## monoclinic Al<sub>2</sub>Se<sub>2</sub>ClBr [Cm, No. 8], lattice fixed to that of Al<sub>2</sub>Te<sub>2</sub>ClBr
r2SCAN+D3(BJ) results
remark: without LO-TO splitting
highest-frequency Γ mode without LO–TO splitting: 546 1/cm

## ZrS3 [P21/m], -2.4% biaxial strain in the (001) plane
GFN1-xTB (tight binding) results
remark: doubtful: it relaxed to a cell whose proportions differ from the given one's by over 8%
strain-induced change in total energy: 8.518 meV per atom
average in-plane stress (tensile positive): -3.136 GPa

## monoclinic ordered MgSe$_{0.125}$S$_{0.125}$Te$_{0.75}$ [#6], uniaxial [010] strain of -1%
HSE06 hybrid DFT results
theoretical direct band gap: 3.253 eV
strain-induced change in total energy: 0.395 meV per atom
σ<sub>uniaxial</sub> (tensile > 0): -0.410 GPa

## trigonal Sr<sub>3</sub>OS<sub>2</sub> [P-3m1, No. 164]
MS2 results
directional harmonic mean hole mass ⟨1/m<sub>h</sub>*⟩⁻¹: 0.632 m₀

## Al4NSb3 [I-42m], +4.5% uniaxial strain along [110]
r2SCAN meta-GGA results
strain-induced change in total energy: 14.20 meV per atom
σ<sub>uniaxial</sub> (tensile > 0): 4.255 GPa

## ZrRu2Sn [Fm-3m], -0.5% biaxial strain in the (001) plane
HISS results
remark: without LO-TO splitting
highest-frequency Γ mode without LO–TO splitting: 239 1/cm

## monoclinic ordered In<sub>0.5</sub>Al<sub>0.5</sub>Se [C2/c, No. 15]
DFT (PBEsol) results
mass per unit volume: 4.955 g/cm^3
average distance from each atom to its closest neighbor: 2.589 Å
unit-cell parameter a: 10.10 Å
b lattice parameter: 8.102 Å
unit cell dimension c: 6.172 Å
β angle of the conventional unit cell: 127.3 deg

## tetragonal FeRhNi [I4mm, No. 107]
MN15-L results
D(E) averaged from about 0.2 eV below to about 0.2 eV above E<sub>F</sub>: 0.908 states/eV per atom
mean magnitude of the group velocity on the Fermi surface: 3.789 10⁵ m/s
spin polarisation of the electronic states near the Fermi level: -57.37 %
largest atomic spin magnetic moment: 3.199 μ_B

## orthorhombic HfTaW<sub>2</sub>Si<sub>2</sub> [Fmm2, No. 42]
HSE06 hybrid DFT results
cell volume per atom: 16 Å³/atom

## triclinic Na<sub>2</sub>LiInBr<sub>2</sub>Cl<sub>4</sub> [P1, No. 1]
PBEsol+D3(BJ) results
theoretical direct band gap: 3.331 eV

## Cs8AsPI2 [C2/m]
r2SCAN meta-GGA results
maximum zone-centre phonon frequency ω<sub>max</sub> of the modelled cell: 175.0 1/cm
mixing enthalpy with respect to R-3m Cs<sub>4</sub>AsI and R-3m Cs<sub>4</sub>PI: 0.161 meV per atom

## orthorhombic VFe<sub>2</sub> [Immm, No. 71]
r2SCAN meta-GGA results
remark: doubtful
mass per unit volume: 7.329 g/cm^3
average distance from each atom to its closest neighbor: 2.518 Å
unit-cell parameter a: 2.941 Å
b lattice parameter: 2.943 Å
unit cell dimension c: 8.516 Å
average distance from the Fe site to its 12 nearest neighbors: 2.642 Å

## tetragonal LiZn<sub>2</sub>GaS<sub>4</sub> [I-42m, No. 121], at 10 GPa
r2SCAN0 results
cell volume per atom: 17 Å³/atom

## PbTi2SnO6 [Amm2], +1.2% biaxial strain in the (001) plane
DFT-LDA results
theoretical E<sub>gap</sub>: 1.1 eV

## hexagonal AuCu<sub>6</sub>Ge [P-6m2, No. 187]
DFT-LDA results
cell volume per atom: 12 Å³/atom

## Ta2PtTi3 [R-3m]
r2SCAN meta-GGA results
formation enthalpy: -0.4 eV atom⁻¹

## tetragonal CuLa<sub>2</sub>N<sub>2</sub> [I4/mmm, No. 139]
SOGGA results
cell volume per atom: 17 Å³/atom

## Ag2CoBr4 [I-42m]
DFT (PBEsol) results
elastic tensor component C<sub>33</sub>: 18.03 GPa
elastic tensor component C<sub>44</sub>: 7.73 GPa
maximum zone-centre phonon frequency ω<sub>max</sub> of the modelled cell: 243.7 1/cm
largest atomic spin magnetic moment: 2.327 μ_B
Hill-averaged Poisson ratio: 0.349
v<sub>L</sub> (polycrystal): 2.000 km s⁻¹

## MoN2F4 [P-1], +0.8% uniaxial strain along [100]
r2SCAN+rVV10 results
theoretical E<sub>gap</sub>: 0.5 eV

## tetragonal CaC<sub>2</sub> [P4<sub>2</sub>/mnm, No. 136]
BEEF-vdW results
cell volume per atom: 18 Å³/atom
measured: CaC2 (P-1): volume 16.32 Å³/atom (diffraction)

## tetragonal MgSc<sub>4</sub>Zr [P4/mmm, No. 123]
r2SCAN meta-GGA results
formation enthalpy: 0.0 eV atom⁻¹

## tetragonal Hf<sub>2</sub>MnRh [P4/mmm, No. 123]
PBEsol+DMFT results
maximum PM-phase persistent d-shell moment: 0.134 μ_B
largest instantaneous d-electron local moment: 1.746 μ_B
quasiparticle mass enhancement factor m*/m<sub>b</sub>: 1.135

## NaAlSi [P-6m2]
DFT (PBEsol) results
cell volume per atom: 23 Å³/atom
measured: NaAlSi (P4/nmm): volume 21.03 Å³/atom (diffraction)

## orthorhombic ScVO<sub>4</sub> [Cmcm, No. 63], lattice fixed to that of AlVO<sub>4</sub>
TM results
theoretical E<sub>gap</sub>: 2.8 eV
measured: unstrained ScVO4 (I41/amd): optical gap 3.49 eV (77 K, lowest band of the luminescence excitation spectrum)